DFT results

At the r²SCAN level, the point defect Ta_{Te}⁰ (next to 3 Cu and 1 Ta) in copper tantalum vanadium telluride Cu₆TaVTe₈ [No. 115] (32 atoms/cell) shows a total magnetic moment per cell of 1.002 Bohr magnetons and a maximum local spin moment of 0.594 Bohr magnetons. According to GGA-PBEsol, the (001) surface of Ti2RhSi2 [C2/m] (7.9 Å film) has an electron work function of 3.90 eV. According to optB88-vdW, the point defect Bi_{Sb} in mercury antimonide HgSb₂ [No. 164] (with 8.33% bismuth) has a DOS near E_F (about ±0.4 eV) of 0.336 states/eV per atom. According to r²SCAN, the (110) surface of MnFeAs [F-43m] (3.8 Å film) (remark: doubtful) has a surface energy of 1.23 J m⁻². According to GGA-PBEsol, Ba₂GeO₂Te₂ [No. 11] has a volume per atom of 25.3 Å³ per atom. According to r²SCAN+rVV10+SOC, the (100) surface of Hf2AlSi2 [Immm] (5.7 Å film) has a DOS near E_F (about ±0.2 eV) of 0.765 states/eV per atom. At the LDA level, Zr3CoAl3Sn2 [P31m] shows a DOS near E_F (about ±0.4 eV) of 0.601 states/eV per atom, an electron spin polarization in an energy window around E_F of -2.09 % and a maximum local spin moment of 0.613 Bohr magnetons. At the HSE level, the barium zinc selenide BaZnSe₂ [No. 84] shows a ΔE_f of -1.49 eV/atom. At the r²SCAN level, the point defect Au_{Cu} in GeCu₂O₄ [No. 15] (on 1 of 8 sublattice sites) shows a cell length a of 7.914 Å, a unit-cell edge length b of 7.923 Å, a c of 6.429 Å, an average bond length at the dopant site (4 nearest neighbors) of 2.080 Å and a change in cell volume per atom of 6.008 %. According to GGA-PBEsol, the intermetallic IrIn₃ (010) surface [No. 62] (film 8.3 angstroms in thickness) has a theoretical E_g of 0.00 eV. In the lab, bulk IrIn3 (P42/mnm) shows a band gap of 0 eV (metallic, no gap). According to r²SCAN, the point defect V_{Ga}⁰ in intermetallic MgScGa [No. 194] (36 atoms/cell) has a DOS near E_F (about ±0.4 eV) of 0.387 states/eV per atom. At the GGA-PBEsol level, intermetallic NbRu₂Fe [No. 123] shows a net spin moment of 1.03 μ_B/atom. According to r²SCAN+SOC, a neutral Ir-on-Pt antisite (site 2 of 3) in IrPt3Ge4 [Pm] (32-atom cell, from the pure elements) (remark: doubtful: it includes the strain energy of another functional's geometry) has a formation energy E_f of 0.09 eV. According to GGA-PBEsol, intermetallic SrZnRhSn₂ [No. 129] has a K_0 of 76 GPa. At the r²SCAN+rVV10 level, the point defect V_{F}⁰ (4-fold site) in iron silver fluoride FeAg₃F₇ [No. 65] (33 atoms/cell) (remark: not the ground state) shows a total magnetic moment per cell of 13 Bohr magnetons and a maximum local spin moment of 4.136 Bohr magnetons. At the GGA-PBEsol level, intermetallic Sr₂Pd [No. 140] shows a DOS near E_F (about ±0.2 eV) of 0.520 states/eV per atom, a G_H of 14.16 GPa, an isotropic Young's modulus in the Voigt–Reuss–Hill (VRH) scheme of 36.76 GPa, an elastic constant C11 of 61.74 GPa, an elastic constant C12 of 19.74 GPa and an elastic constant C13 of 18.85 GPa. At the HSE level, the point defect As_{Sb} in BaSb₂B₂O₇ [No. 155] (on 1 of 8 sublattice sites) shows a ΔE_sub of -0.21 eV. At the r²SCAN level, the point defect Fe_{Co} (site 5 of 7) in NiCo₇SiGe₃ [No. 6] (on 1 of 14 sublattice sites) shows a DOS near E_F (about ±0.4 eV) of 0.593 states/eV per atom, an electron spin polarization in an energy window around E_F of -34.76 %, a total magnetic moment per cell of 13.88 Bohr magnetons and a maximum local spin moment of 2.864 Bohr magnetons. At the r²SCAN+D3(BJ)-ATM level, the vanadium aluminum oxide VAl₄O₇ [No. 63] shows a maximum local spin moment of 2.417 Bohr magnetons. At the PBEsol+DMFT level, the silver zinc manganese sulfide AgZn₂MnS₄ [No. 121] shows a max. long-lived d moment (PM state) of 4.181 Bohr magnetons and a largest unscreened (instantaneous) d-shell local moment of 4.279 Bohr magnetons. At the r²SCAN+D3(BJ) level, the indium aluminum selenide InAlSe₃ [No. 36] shows a theoretical E_g of 1.63 eV. At the HSE level, the point defect Mn_{W} (next to 6 Mo and 2 W) in intermetallic W₂Mo [No. 12] (on 1 of 16 sublattice sites) shows a ΔE_sub of 0.93 eV. According to LDA (VWN), hcp cobalt metal [No. 194] has a DOS near E_F (about ±0.2 eV) of 0.883 states/eV per atom, an electron spin polarization in an energy window around E_F of -56.23 % and a maximum local spin moment of 1.584 Bohr magnetons. In the lab, it shows an ordered moment of 1.71 μB (powder, for Co). At the GGA-PBEsol level, the (010) surface plane of magnesium zinc oxide MgZn₃O₄ [No. 11] (film 4.5 angstroms in thickness) shows a surface energy of 1.89 J m⁻². According to r²SCAN, WTa₅CN₅ [No. 6] has a DOS near E_F (about ±0.4 eV) of 0.143 states/eV per atom. According to rMS-RPBEl, the zirconium tin telluride ZrSnTe₄ [No. 10] (remark: doubtful) has a DOS near E_F (about ±0.2 eV) of 0.376 states/eV per atom. At the GGA-PBEsol level, the (110) surface of Al2GeS [I-42d] (3.9 Å film) shows an E_vac − E_VBM of 5.20 eV. According to SevenNet-l3i5 (machine-learned potential), Y3Cu4Zn2 [C2/m] has a volume per atom of 19.0 Å³ per atom. At the LDA level, the vanadium chromium manganese silicide VCrMnSi [No. 216] shows a net spin moment of 0.36 μ_B/atom. At the GGA-PBEsol level, the intermetallic CaPb (101) surface [No. 123] (film 11.2 angstroms in thickness) (remark: doubtful) shows a DOS near E_F (about ±0.2 eV) of 0.586 states/eV per atom. According to HSE, the alpha-TeVO₄ (001) surface (film 12.1 angstroms in thickness) has an electron affinity of 3.81 eV. According to HSE, the (11-20) surface plane of tantalum niobium tungsten carbide Ta₂NbWC₃ [No. 160] (film 4.6 angstroms in thickness) has an electron work function of 3.99 eV.